hybrid DFT (HSE06) run on PbHgTe₂, 2D sheet, two layers, parallel, Te over a hollow (remark: doubtful: the k-mesh, or the interpolation on it, may be too coarse) finished: calculated band gap = 0.6 eV
optB86b-vdW run on InSb-I (remark: doubtful) finished: shear modulus (Hill average) = 18.53 GPa, Young's modulus (Hill average) = 48.10 GPa, elastic constant C11 = 55.95 GPa, elastic constant C12 = 31.49 GPa, elastic constant C44 = 24.49 GPa, Poisson's ratio (Hill average) = 0.298; vs experiment: shear modulus = 22.1 GPa (isotropic average of measured elastic constants), Young's modulus = 61.9 GPa (zincblende, isotropic polycrystal average), C11 = 67.2 GPa (zincblende, 298 K), C12 = 36.45 GPa (single crystal, 300 K), C44 = 30.7 GPa (single crystal, 298 K), Poisson's ratio = 0.27 (sphalerite)
PBE+D3(BJ) run on PtS₂, 2D sheet, two layers, turned 180°, S over a deeper S finished: binding energy of the two layers = 0.463 J/m²
SevenNet-l3i5 (machine-learned potential) run on CsSnClBr₂ [Pmmm] finished: formation energy = -1.3 eV per atom
PBE+D3(BJ) run on α-BeCl₂ finished: volume = 22 Å³ per atom; vs experiment: volume = 22.58 Å³/atom (diffraction)
PET-OMat-S (machine-learned potential) run on BaSrPt2P2 [P-3m1] finished: elastic constant C44 = 29.02 GPa, highest zone-centre vibration of the computed cell = 289.8 cm⁻¹
DFT (PBE) run on K₄Cl₂IBr [P2/c], 2 + 2 superlattice (remark: doubtful) finished: hole mass (harmonic mean over directions) = 2.288 m_e
DFT (PBE) run on Cs2Ta2Se3S3 [P3m1], 1 + 1 superlattice finished: hole mass (harmonic mean over directions) = 0.935 m_e
r2SCAN+D3(BJ) run on AsSI [Pnma] finished: electron effective mass = 0.27 electron masses
PET-MAD-S 1.6 (machine-learned potential) run on CdHgSTe [R3m] finished: bulk modulus = 46 GPa
DFT (PBE) run on YInOSe [Pmm2] finished: density = 4.336 g/cm³, mean distance to the nearest neighbour = 2.479 Å, lattice constant a = 3.811 Å, lattice constant b = 4.636 Å, lattice constant c = 6.475 Å, mean distance from In to its 4 nearest neighbours = 2.907 Å
PET-OMat-S (machine-learned potential) run on In2GaAlSb2As2 [P1], 2 + 2 superlattice finished: shear modulus (Hill average) = 25.80 GPa, Young's modulus (Hill average) = 65.19 GPa
PW91 run on B₄AsPSb₂ [R3m], 1 + 1 superlattice finished: calculated band gap = 0.5 eV
DFT (PBE) run on BiSb [P2₁/m], 4 + 4 superlattice finished: volume = 35 Å³ per atom
DFT (PBE) run on InGaAl₂P₄ [P4̄m2], 3 + 3 superlattice finished: hole mass (harmonic mean over directions) = 0.309 m_e
WC run on MoWGe₂Si₂ [Cmmm], 1 + 1 superlattice (remark: doubtful: it includes the strain energy of another functional's geometry) finished: formation energy = -0.3 eV per atom
PET-OMat-S (machine-learned potential) run on Ta [Im3̄m] finished: volume = 18 Å³ per atom; vs experiment: volume = 18.01 Å³/atom (diffraction)
PET-OMAD-S (machine-learned potential) run on TaNbW2C2N2 [Pm], 2 + 2 superlattice finished: volume = 10 Å³ per atom
DFT (PBE) run on HfZrCN [P6̄m2], 2 + 2 superlattice finished: volume = 12 Å³ per atom
PET-OMat-S (machine-learned potential) run on Ni2SeTe [P-6m2] finished: formation energy = -0.2 eV per atom
hybrid DFT (HSE06) run on AgCuIn2Se2S2 [C2], 1 + 1 superlattice finished: calculated band gap = 0.9 eV
SevenNet-l3i5 (machine-learned potential) run on KNaTaNbO₆ [R3], 1 + 1 superlattice finished: volume = 13 Å³ per atom
HSEsol run on LaScAl₂O₆ [P4/mmm], 2 + 2 superlattice finished: calculated band gap = 3.1 eV
DFT (PBE) run on Ga₂AlBP₄ [Pm] finished: lattice constant a = 6.152 Å, lattice constant b = 3.697 Å, lattice constant c = 6.468 Å, density = 3.399 g/cm³, mean distance to the nearest neighbour = 2.188 Å, β of the conventional cell = 90.17 °
PBE+D3(BJ) run on B₂S₂Te, 2D sheet, two layers, parallel, S over S finished: work function = 3.7 eV
DFT-LDA run on AlGaPAs [P-4m2], 2 + 2 superlattice finished: hole mass (harmonic mean over directions) = 0.215 m_e
DFT (PBEsol) run on LaYO₃ [P3m1], 3 + 3 superlattice finished: electron effective mass = 1.88 electron masses
DFT-LDA run on ScBiSe₂Te, 2D sheet, two layers, parallel, Te over Se (remark: doubtful: the gap is so narrow that the bands may be crossed or inverted) finished: calculated band gap = 0.1 eV
TPSS run on TlGaSeTe [R3m] finished: density of states within about 0.4 eV of the Fermi level = 0.139 states/eV per atom
GW (G0W0 from PBE) run on cubic SrTiO₃ [Pm3̄m] finished: calculated band gap = 3.2 eV; vs experiment: band gap = 3.2 eV (298 K)